DFT results

Compound, Symmetry, System, Theory, Remark, Result, observed
Ti3Ni3PtAs4, "Cm, No. 8", -, GW (G0W0 from r²SCAN), -, computed band gap Eg 0.88 eV, -
Zr4Ti4CdAg3, "I4mm, No. 107", -, r²SCAN+SOC, -, formation energy per atom -0.06 eV per atom, -
PdTl2F6, "P-3m1, No. 164", -, LDA, without LO-TO splitting, highest optical phonon frequency at Γ 573 1/cm, -
Na4Cu2PSb, "Amm2, No. 38", -, HSE, -, average volume per atom 22.4 Å^3/atom, -
As3S3O2, "I4/mmm, No. 139", -, SevenNet-0+D3(BJ) (machine-learned potential), -, lowest optical-branch frequency at the BZ center (negative for an imaginary mode) -178.1 1/cm, -
Hf3Ta2NbN6, P3m1, -, SevenNet-l3i5 (machine-learned potential), -, average volume per atom 11.3 Å^3/atom, -
zinc blende beryllium sulphide, "F-43m, No. 216", +0.75% equibiaxial strain in (111), mBJ, -, direction-averaged hole mass mh (harmonic mean) 0.580 m_0, -
boron monosulfide (BS), "P63mc, No. 186", -, HSE, doubtful: it includes the strain energy of another functional's geometry, formation energy per atom 0.56 eV per atom, -
C5H2BrI2N, P21/c, -, r²SCAN+D3(BJ), -, average volume per atom 18.4 Å^3/atom, "volume 18.93 Å³/atom (299 K, diffraction)"
LiBGeS4, "I-4, No. 82", "ordered, space group I-4, 100% unlike pairs", MS1, -, computed band gap Eg 3.17 eV, -
C12H4Br4O2, "P21/c, No. 14", under an applied pressure of 6 GPa, r²SCAN+D3(BJ), -, maximum first-shell C–neighbour separation r_max 1.456 Å; volume change -18.79 %, -
CdAlSbTe, "R3m, No. 160", -, MS2, doubtful: it includes the strain energy of another functional's geometry, formation energy per atom -0.30 eV per atom, -
MgZnSe2, "R3m, No. 160", +0.8% equibiaxial strain in (10-10), HSE, -, c 40.81 Å; ρ 4.120 g/cm3; mean nearest-neighbor separation 2.509 Å; d_min(Zn–first shell) 2.477 Å; maximum first-shell Zn–neighbour separation r_max 2.514 Å; out-of-plane strain normal to (10-10) -0.697 %, -
Tl2GeSe3, P-1, -0.75% biaxial strain in the (001) plane, HSE, -, computed Eg (direct) 1.969 eV; direction-averaged hole mass mh (harmonic mean) 0.580 m_0, "unstrained Tl2GeSe3 (triclinic, P-1): band gap 1.7 eV"
Pb3CdS4, "R-3m, No. 166", -, GGA-PBEsol, doubtful, me* 0.24 m_0, -
Li2MoSe4, Fd-3m, -, HSE, -, formation energy per atom -0.65 eV per atom, -